First-principles data

MACE-MPA-0 (machine-learned potential) predicts that platinum (Pt) (Fm-3m, no. 225) (under 6 GPa pressure) has an average volume per atom of 15 A^3/atom. Measurements on Pt (Fm-3m) at ambient pressure find a volume of 15.08 Å³/atom (diffraction).
r2SCAN gives Pb2SnTiS6 (Fm-3m, no. 225) (remark: doubtful: it includes the strain energy of another functional's geometry) a ΔE relative to Pmm2 of 201.7 meV atom⁻¹.